First-principles data

At the LDA level, 1T-hafnium disulfide in P-3m1, #164 (external pressure of 4.5 GPa) shows a mean atomic volume of 19.0 Å^3/atom.
According to optB88-vdW, ZrCu2Ga in Fm-3m, #225 (uniaxially strained by -1.5% along [111]) has a mean atomic volume of 15.0 Å^3/atom.
According to CHGNet 0.3.0 (machine-learned potential), Si3C in P-3m1, #164 (uniaxially strained by +1% along [11-20]) (remark: doubtful: it relaxed to a cell whose proportions differ from the given one's by over 8%) has a mean atomic volume of 14.0 Å^3/atom.
At the r2SCAN level, ordered CrSn0.5Ge1.5 in Amm2, #38 shows a mean atomic volume of 14.9 Å^3/atom.
At the r2SCAN level, dinickel silicide (Ni2Si) in P-62m, #189 shows a mean atomic volume of 10.7 Å^3/atom. In experiments on Ni2Si (P63/mmc), the volume is 10.51 Å³/atom (diffraction).
According to PBEsol, ZnTlAlS4 in I-4, #82 has a mean atomic volume of 22.1 Å^3/atom.
According to SevenNet-0+D3(BJ) (machine-learned potential), MgS2O6 in R3, #146 has a mean atomic volume of 13.8 Å^3/atom.
According to r2SCAN+D3(BJ), BiTeF in P3m1, #156 has a mean atomic volume of 24.9 Å^3/atom.
According to PET-OMat-S (machine-learned potential), BeZnSnPbP4 in I-4 has a mean atomic volume of 22.2 Å^3/atom.
According to rMS-RPBEl, ordered Ga0.2Al0.8P0.2As0.8 in Imm2, #44 (external pressure of 3 GPa) has a mean atomic volume of 22.1 Å^3/atom.
According to r2SCAN, YAu3P in P4mm has a mean atomic volume of 19.6 Å^3/atom.
At the r2SCAN level, Li2HgBr4 in I-42m (at 0.5 GPa) shows a mean atomic volume of 28.2 Å^3/atom.
At the HSE06 level, Mg2Cu3S4Te in R3m, #160 (uniaxially strained by +1.5% along [0001]) shows a mean atomic volume of 21.3 Å^3/atom.
At the PET-OMAD-S (machine-learned potential) level, YIn6GaN8 in P3m1, #156 shows a mean atomic volume of 15.3 Å^3/atom.
According to PET-OMat-S (machine-learned potential), Ga2GeTe in I-42d, #122 (+1% (001) biaxial strain) has a mean atomic volume of 28.1 Å^3/atom.
At the PBEsol level, delta-AuSn in P63/mmc, #194 (uniaxially strained by -0.5% along [11-20]) (remark: doubtful: the k-mesh, or the interpolation on it, may be too coarse) shows a mean atomic volume of 22.5 Å^3/atom. When unstrained AuSn (P63/mmc) is measured, the volume is 22.35 Å³/atom (diffraction).
At the PBEsol level, Y2Sc3N5 in C2/m, #12 shows a mean atomic volume of 12.5 Å^3/atom.
At the r2SCAN level, LuScAs2O8 in I-4m2, #119 shows a mean atomic volume of 12.1 Å^3/atom.
At the PET-OMAD-S (machine-learned potential) level, MgNb2Ni3 in P4/mmm, #123 (+0.8% (001) biaxial strain) shows a mean atomic volume of 13.8 Å^3/atom.
According to r2SCAN, Hg2Zn3S2Te3 in Imm2 has a mean atomic volume of 27.2 Å^3/atom.
At the MS2 level, NbMoSi in P-62m, #189 shows a mean atomic volume of 15.3 Å^3/atom.
According to LDA, RbAu3Si in R3m (+1.5% biaxial strain in the (11-20) plane) has a mean atomic volume of 22.4 Å^3/atom.
According to AM05, SrCaPtAl in R3m, #160 has a mean atomic volume of 30.7 Å^3/atom.
According to r2SCAN, Tl2ThSnS4 in P2/m, #10 has a mean atomic volume of 28.2 Å^3/atom.